Calculations on triclinic Tl$_4$Ta$_2$S$_{11}$ (space group P$\bar{1}$, #2) with r2SCAN+rVV10 yield a length of lattice vector a of 7.716 Å, a lattice constant b of 8.872 Å, a unit-cell edge length c of 13.251 Å, a unit-cell parameter α of 73.02 deg, a beta of 88.76 deg and a lattice angle γ of 85.90 deg.

Calculations on rhombohedral KBOC (K$_3$B$_6$O$_{10}$Cl) (space group R3m, #160) with PBE yield an average volume per atom of 13.5 A^3/atom. As measured, it has a volume of 12.99 Å³/atom (296 K, diffraction).

Calculations on trigonal SrCd$_2$Sb$_2$ (space group P$\bar{3}$m1, #164) with LDA yield an average volume per atom of 28.5 A^3/atom. In experiments on it, the volume is 30.04 Å³/atom (diffraction).

With r2SCAN+D3, we obtain for c-boron nitride (remark: of the electrons alone, at long wavelengths) a refractive index n of 2.11 and a birefringence of 0.000. In the lab, it shows a refractive index of 2.117 (zincblende, visible range). In the lab, BN (hexagonal layered (hBN), P63/mmc) shows a size of the birefringence of 0.9 (single crystal, at 250 nm, optically negative, imaging spectroscopic ellipsometry).

Calculations on TlCl (space group Pm-3m) (on the r2SCAN+rVV10 structure) with RPA yield an energy of cohesion of 2.85 eV atom⁻¹. Experimentally, it has a cohesive energy of 2.6 eV per atom.

Calculations on C15 LaRh$_2$ with HSEsol yield a formation enthalpy of -0.82 eV atom⁻¹.

With PBE, we obtain for orthorhombic YCu$_2$ (space group Imma, #74) an isotropic modulus of rigidity of 21.1 GPa, an effective isotropic Young modulus Y of 58.2 GPa, a ν (polycrystalline) of 0.380, a single-crystal elastic constant C11 of 127 GPa, a single-crystal elastic constant C12 of 57.3 GPa and a single-crystal elastic constant C13 of 86.3 GPa.

Calculations on Ti4Ni2O (space group Fd-3m) with revPBE yield a formation enthalpy of -1.01 eV atom⁻¹.

With HSEsol, we obtain for L12 Zr$_3$Al an average volume per atom of 20.4 A^3/atom. In experiments on it, the volume is 21.18 Å³/atom (diffraction).

Calculations on FeGa3 (space group P42/mnm) with PBEsol yield a v$_L$ of 5.51 km s⁻¹, a transverse sound velocity of 3.21 km s⁻¹ and a Debye temp. of 424 K. Experiment gives it a Debye temperature of 382 K (single crystal, calorimetric, T^3 term of heat capacity below 3 K).

Calculations on Cs3Sb2Br9 (space group P-3m1) with r2SCAN0 yield a length of lattice vector a of 7.974 Å and a unit-cell edge length c of 9.764 Å. As measured, Cs3Sb2Br9 (P-3m1) has a = 7.902, c = 9.712 Å (layered vacancy-ordered perovskite, 300 K, powder XRD).

Calculations on cubic Cs$_2$KMnF$_6$ (space group Fm$\bar{3}$m, #225) with optB88-vdW yield a spin moment at the Mn site of 3.17 μ_B.

Calculations on tetragonal bismuth oxide bromide (space group P4/nmm, #129) with revPBE+D3 (remark: the highest polar mode's) yield a frequency of the q = 0 transverse optical mode of 450 cm⁻¹.

With r2SCAN, corrected for spin-orbit coupling, we obtain for monoclinic Ba$_2$V$_2$Te$_2$O$_{11}$ (space group P2$_1$/m, #11) a computed smallest direct gap of 3.56 eV.

Calculations on rhombohedral indium(III) hydroxide (In(OH)$_3$) (space group R$\bar{3}$, #148) with revTPSS yield a formation enthalpy of -1.15 eV atom⁻¹. Experimentally, In(OH)3 (Im-3) has a formation enthalpy of -895 kJ/mol (298 K).

Calculations on K3CdB5O10 (space group P21/c) with MS2 yield a computed energy gap of 4.09 eV.